ZrPdSi2 (P2_1/m), at 6 GPa
functional: DFT (PBEsol)
density of electronic states g(E) within roughly 0.2 eV on either side of the Fermi level: 0.270 states/eV per atom

TiMoN2 (Pmm2)
functional: SevenNet-0 (machine-learned potential)
volume per atom: 10.0 Å^3/atom

titanium aluminide (TiAl) (P4/nmm)
functional: vdW-DF-cx
density of electronic states g(E) within roughly 0.2 eV on either side of the Fermi level: 0.928 states/eV per atom
mean magnitude of the group velocity on the Fermi surface: 2.692 10⁵ m/s

Zr6NiZn (Pm-3)
functional: PET-MAD-S 1.6 (machine-learned potential)
volume per atom: 20.2 Å^3/atom

ordered In0.5Al0.5Sb (P3m1), -1.2% biaxial strain in the (0001) plane
functional: r²SCAN+D3(BJ)
calculated minimum direct band gap: 0.689 eV

RuWO5 (P4/nmm)
functional: DFT-LDA
density of electronic states g(E) within roughly 0.4 eV on either side of the Fermi level: 0.360 states/eV per atom
maximum local spin moment: 0.000 μ_B

LiCuIn2Se4 (I-4), -2.4% biaxial strain in the (001) plane
functional: DFT (PBE)
remark: without LO-TO splitting
highest optical phonon frequency at Γ: 361 cm-1

IrAl (P3m1), -3% biaxial strain in the (0001) plane, other dimensions held
functional: DFT (PBEsol)
density of electronic states g(E) within roughly 0.2 eV on either side of the Fermi level: 0.565 states/eV per atom

tetra-auricupride (AuCu), at 1.5 GPa
functional: WC
remark: doubtful
mean magnitude of the group velocity on the Fermi surface: 10.81 10⁵ m/s

ordered ZnGe0.25Si0.75As2 (P-4)
functional: DFT-LDA
me*: 0.16 m_e

InGa2N3 (Imm2)
functional: r2SCAN meta-GGA
volume per atom: 12.7 Å^3/atom

A15 Nb3Pt (Pm-3n), -1% uniaxial strain along [110]
functional: DFT (PBEsol)
calculated bandgap energy: 0.00 eV
measured: unstrained Nb3Pt (A15, Pm-3n): band gap = 0 eV (a metal, no gap)

thallium iodide (TlI) (Fm-3m)
functional: DFT (PBE)
volume per atom: 45.2 Å^3/atom
measured: TlI (Pm-3m): volume = 36.99 Å³/atom (diffraction)

CuMnVF6 (P42nm)
functional: r2SCAN meta-GGA
maximum local spin moment: 4.613 μ_B

L12 Ni3Ge
functional: PBE+rVV10L
mean magnitude of the group velocity on the Fermi surface: 1.641 10⁵ m/s

FeSi-type RuSi (P213)
functional: PBE0
remark: doubtful: the step to a band edge, which was taken from another method's bands, may not hold here
calculated minimum direct band gap: 1.526 eV
measured: band gap = 0.31 eV (activated resistivity)